formula, symmetry, system, theory, remark, result, experiment
silicon carbide (SiC), P3m1, -, GGA-PBEsol, -, formation energy -0.27 eV per atom, "SiC (3C, F-43m): formation enthalpy = -62.7 kJ/mol (298 K)"
ordered ZnS0.5Se0.5, P-4m2, uniaxial strain ε = +2.4% along [001], Stillinger-Weber (force field), -, strain energy Es 2.782 meV/atom; longitudinal stress in uniaxial tension (+) or compression (−) 1.754 GPa, -
Ga5SbSe2Te7, P3m1, -, r2SCAN+D3(BJ), -, density of electronic states g(E) within roughly 0.4 eV on either side of the Fermi level 0.323 states/eV per atom, -
ZrSn3O8, P3m1, -, GGA-PBE, -, crystal density 2.655 g cm⁻³; avg. NN distance rNN 1.938 Å; cell parameter a 6.333 Å; lattice constant c 10.36 Å; average distance from the Sn site to its 4 nearest neighbors 1.937 Å, -
mercurous chloride (HgCl), Pm-3m, -, PBEsol+D3(BJ), -, atomic volume 21.3 Å^3/atom, HgCl (I4/mmm): volume = 27.35 Å³/atom (diffraction)
Ti2N2O, Cmc2_1, uniaxial strain ε = -1.5% along [100], HSEsol, -, theoretical Eg 3.12 eV, -
NaCl-type sodium hydride, -, "(001) biaxial strain, ε = -0.75%", GGA-PBEsol, -, atomic volume 13.6 Å^3/atom, unstrained NaH (Fm-3m): volume = 14.53 Å³/atom (diffraction)
cotunnite-type barium hydride, -, -, GGA-PBEsol, -, ΘD (elastic) 249.1 K, -
MnLi, Pm-3m, in the unit cell of MnV, GGA-PBEsol, -, net magnetic moment μ 1.64 μB/atom, -
eta-AuSn4, Ccce, -, GGA-PBEsol, doubtful, density of electronic states g(E) within roughly 0.2 eV on either side of the Fermi level 0.440 states/eV per atom, -
Na4Fe3ZnAs4, Pmm2, "uniaxial strain ∥ [100]: +1%, transverse dimensions constant", GGA-PBE, -, avg. NN distance rNN 2.635 Å; minimum first-shell distance around Fe 2.416 Å; largest Fe–ligand distance in the first coordination shell 2.904 Å, -
GeSi6C7, I-4m2, "(100) biaxial strain, ε = -1%", MACE-MPA-0+D3(BJ) (machine-learned potential), -, atomic volume 10.4 Å^3/atom, -
NbSiO4, Cmmm, under 3 GPa, GGA-PBEsol, -, atomic volume 9.6 Å^3/atom, -
RhCo, P-6m2, +0.5% biaxial strain in the (11-20) plane, rVV10, -, DOS at the Fermi level 1.115 states/eV per atom; Fermi-surface average of vF 3.579 10⁵ m/s; near-EF spin polarization -27.37 %; largest atomic spin magnetic moment 1.933 μ_B; strain energy Es 0.701 meV/atom; mean biaxial stress (tension positive) 2.025 GPa, -
GeBiSbSe4, -, 2D sheet, LDA, doubtful, electron work function 5.19 eV, -
ScTeCl, -, "sheet, +3.6% uniaxial strain in its plane, at right angles to a shortest lattice vector", GGA-PBEsol, without LO-TO splitting, highest-frequency Γ mode without LO–TO splitting 454 1/cm, -
NaCuNb2O6, R3, -, GGA-PBEsol, -, crystal density 5.399 g cm⁻³; avg. NN distance rNN 1.959 Å; cell parameter a 5.307 Å; lattice constant c 13.93 Å; average distance from the Cu site to its 6 nearest neighbors 2.394 Å, -
ordered Cs1.5K0.5AgSb, Pm, "(001) biaxial strain, ε = -1.5%", PET-MAD-S 1.6 (machine-learned potential), -, atomic volume 39.7 Å^3/atom, -
WZ aluminum arsenide, -, -, GW (G0W0 from LDA), -, theoretical smallest direct gap 2.279 eV, "AlAs (zincblende, F-43m): smallest direct gap = 3.14 eV (300 K, transmission)"
NiCoAl, F-43m, "(001) biaxial strain, ε = -0.75%", vdW-DF-C09, -, density of electronic states g(E) within roughly 0.2 eV on either side of the Fermi level 1.562 states/eV per atom; Fermi-surface average of vF 1.623 10⁵ m/s; near-EF spin polarization -65.64 %; largest atomic spin magnetic moment 0.657 μ_B, -
ordered GaTe0.5Se0.5, R3m, under 2 GPa, MACE-MPA-0+D3(BJ) (machine-learned potential), -, frequency of the lowest Γ-point optical mode (negative values denote imaginary frequencies) 53.08 1/cm, -
Cu2ZnTiS4, I-42m, -, rev-vdW-DF2, -, formation energy -0.85 eV per atom, -
monteponite (cadmium oxide), -, in the unit cell of CaO, PET-MAD-S 1.6 (machine-learned potential), -, bulk elastic modulus 112 GPa, "CdO (Fm-3m): bulk modulus = 147 GPa (powder, high-pressure X-ray diffraction)"
rock-salt zirconium nitride, -, -, rVV10, -, atomic volume 12.4 Å^3/atom, volume = 11.99 Å³/atom (diffraction)